At the SevenNet-l3i5 (machine-learned potential) level, TeZn (P6_3mc, hexagonal) (started as P63mc (form 1)) shows a volume of 29.6 Å³ per atom. When TeZn (F-43m) is measured, the volume is 28.22 Å³/atom (diffraction).
At the PBE+D3(BJ) level, As2MgSi (Pna2_1, orthorhombic) shows a volume of 23.5 Å³ per atom.
At the SevenNet-0 (machine-learned potential) level, BiO6Sr2Ta (P4/mmm, tetragonal) shows a volume of 15.6 Å³ per atom.
According to GGA-PBE, CoNi3Si8 (Pmmm) (+2% biaxial strain in the (001) plane) has a volume of 13.5 Å³ per atom.
According to PBE+D3(BJ), InGa3Te4 (P3m1) has a volume of 31.2 Å³ per atom.
At the PET-OMat-S (machine-learned potential) level, Al3CoTaTi (Amm2, orthorhombic) shows a volume of 15.0 Å³ per atom.
According to SevenNet-l3i5+D3(BJ) (machine-learned potential), O4TaY (P-4m2, tetragonal) has a volume of 11.3 Å³ per atom. In experiments on O4TaY (P2/c), the volume is 12.21 Å³/atom (diffraction).
At the SevenNet-0 (machine-learned potential) level, CSn (P6_3mc, hexagonal) (+1% biaxial strain in the (0001) plane) shows a volume of 16.7 Å³ per atom.
At the LAK level, O6Pb2TiZr (P4/mmm, tetragonal) (at 2.5 GPa) shows a volume of 13.6 Å³ per atom.
According to GGA-PBE, NbSi2Ti (Immm, orthorhombic) (+1% biaxial strain in the (001) plane) has a volume of 15.5 Å³ per atom.
According to GGA-PBEsol, Ga-III has a volume of 17.7 Å³ per atom. Experiment gives Ga (Cmcm) a volume of 18.63 Å³/atom (220 K, diffraction).
According to PET-OMat-S (machine-learned potential), N7Nb5TaTi (I4mm, tetragonal) has a volume of 10.8 Å³ per atom.
According to SevenNet-0+D3(BJ) (machine-learned potential), Sb2Te3 (R-3m) has a volume of 31.3 Å³ per atom. Experiment gives Sb2Te3 (R-3m) a volume of 31.24 Å³/atom (diffraction).
At the PW91 level, beta-Sn (I41/amd) (+2% biaxial strain in the (001) plane) shows a volume of 29.7 Å³ per atom. As measured, unstrained Sn (I41/amd) has a volume of 27.06 Å³/atom (298 K, diffraction).
At the GGA-PBE level, Mg2HgSeTe2 (I-4m2) (+3.6% biaxial strain in the (001) plane) shows a volume of 33.0 Å³ per atom.
At the GGA-PBEsol level, Si-XII shows a volume of 17.7 Å³ per atom. As measured, Si (Fd-3m) has a volume of 20.02 Å³/atom (298 K, diffraction).